Calculated properties

Crystal  Symmetry  System  Method  Remark  Result  experiment
HfScCoNi  Amm2, #38  -  SevenNet-0 (machine-learned potential)  -  enthalpy of formation -0.45 eV per atom  -
dilithium peroxide  Immm, #71  -  vdW-DF2  -  average volume per atom 9.0 Å³/atom  LiO (P63/mmc): volume 8.47 Å³/atom (diffraction)
layered LiMoO2  R-3m  at 4 GPa  hybrid DFT (HSE06)  -  lowest zone-center optical phonon frequency (negative if imaginary) 277.8 cm^-1  -
Sn3S2Se4  P-3m1  -  HSE06+D3  -  unit-cell parameter a 3.758 Å; lattice constant c 18.75 Å; density 5.328 g/cm3; ⟨d$_{NN}$⟩ 2.642 Å; shortest S–neighbor distance in the first coordination shell 2.592 Å; longest S–neighbour distance in the first coordination sphere 2.592 Å  -
Li$_{4}$TiS$_{4}$  I-42m, #121  -  DFT (PBEsol)  without LO-TO splitting  highest optical phonon frequency at Γ 499 cm^-1  -
2H-YCuO$_{2}$  -  -  DFT (PBEsol)  without LO-TO splitting  highest optical phonon frequency at Γ 730 cm^-1  -
CdMg$_{3}$Se$_{4}$  Pmm2, #25  -  PBEsol+D3(BJ)  -  average volume per atom 25.8 Å³/atom  -
CdZnTe2  Pmm2  +2% biaxial strain in the (001) plane  hybrid DFT (HSE06)  without LO-TO splitting  highest optical phonon frequency at Γ 182 cm^-1  -